Nb3MoSe8 (niobium molybdenum selenide) (space group Pmm2); rev-vdW-DF2; formation energy: -0.81 eV per atom
Ti2HfCN2 (space group P3m1); PET-OMat-S (machine-learned potential); lowest optical phonon at the zone centre (negative if imaginary): 132.1 cm⁻¹
CdZnF4 (cadmium zinc fluoride) (space group Cmmm); DFT-PBEsol (remark: without LO-TO splitting); highest zone-center phonon: 484 cm⁻¹
CaTiO3 (calcium titanium oxide) (space group P4mm); DFT-PBEsol; formation energy: -3.23 eV per atom; vs lab value: CaTiO3 (β): formation enthalpy = -1660.6 kJ/mol (298 K)
Bi2Te3 (bismuth telluride), nanosheet; DFT-PBE; mean distance to the nearest neighbour: 3.119 Å; height between the outermost atoms: 7.567 Å; lattice constant a: 4.420 Å; mean distance from the Te site to its first shell of neighbours: 3.180 Å
ZrPtSi (zirconium platinum silicide) (space group F-43m), on the lattice of TiPtSi; PBE0; theoretical smallest direct gap: 3.410 eV
intermetallic TaW6 (space group I4/mmm), -1.5% biaxial strain in the (001) plane; EAM (force field); energy relative to the unstrained cell: 11.37 meV/atom; mean in-plane stress, positive in tension: -7.558 GPa
Co3NiSi8 (cobalt nickel silicide) (space group Pmmm); PET-OMat-S (machine-learned potential); volume: 12.8 Å³ per atom
Sb2Te3, sheet, +4% uniaxial strain in its plane, at right angles to a shortest lattice vector; DFT (LDA); ionization energy: 5.02 eV
CdHgTe2 (cadmium mercury telluride) (space group P3m1), -3% uniaxial strain along [11-20], other dimensions held; DFT-PBEsol; lowest optical phonon at the zone centre (negative if imaginary): 19.88 cm⁻¹
intermetallic LiMg (space group P4/mmm); revPBE (remark: doubtful); mean Fermi velocity: 9.229 10⁵ m/s
hexagonal SnTi3; DFT-PBE; volume: 18.3 Å³ per atom
Re2SSe3 (space group P3m1); DFT (LDA); density of states within about 0.2 eV of the Fermi level: 0.703 states/eV per atom
α-GeTe (space group R3m), -2% biaxial strain in the (0001) plane; DFT-PBEsol; lowest optical phonon at the zone centre (negative if imaginary): 94.82 cm⁻¹
GaAlO3 (gallium aluminum oxide) (space group Cm); HSE06@PBE; theoretical smallest direct gap: 5.115 eV; vs lab value: GaAlO3 (alloy, R-3c): band gap = 6.45 eV (film, XPS energy-loss onset)
intermetallic MnPdNi6 (space group P4/mmm); PET-OMat-S (machine-learned potential); volume: 11.6 Å³ per atom